Calculated properties

[r²SCAN] SrSiO3 [P-1]: static k value = 8.0; vs experimental value: SrSiO3 (C2/c): static permittivity 7 (approximate value)
[r2SCAN0] BaZnGaF7 [P21/c, No. 14]: static k value = 8.7
[r2SCANh] BaZn2O3 [Immm, No. 71]: static k value = 23.1
[HSE] Ba8In8O19 [Cm, No. 8]: static k value = 16.4
[r²SCAN] Ba2HfO4 [I4/mmm, No. 139]: static k value = 29.1
[r²SCAN] MgHfO3 [R-3]: static k value = 13.9
[HSE] SrGa2As2O7 [R32, No. 155]: static k value = 8.7
[r2SCAN0] LuMoO4 [P-1, No. 2]: static k value = 15.7
[HSEsol] Zn2SiTe4 [I-4, No. 82]: static k value = 10.7
[r2SCAN+rVV10] YInSe3 [R3m, No. 160]: static k value = 12.2
[HSE] Ca3WO6 [R-3]: static k value = 14.0; vs experimental value: Ca3WO6 (P21/c): static permittivity 15.3 (polycrystal, microwave dielectric measurement)
[HSEsol] Ba3Al2P4 [Pnma, No. 62]: static k value = 17.6
[r2SCANh] Sr2Ge3O8 [C2/m, No. 12]: static k value = 11.0
[HSE] pyrochlore yttrium dititanate [Fd-3m, No. 227]: static k value = 128.8
[r2SCAN+U, with HSE06's ε∞] MnNbCl6 [R-3]: static k value = 12.4
[r²SCAN] barium cadmium tantalate [P-3m1, No. 164]: static k value = 45.3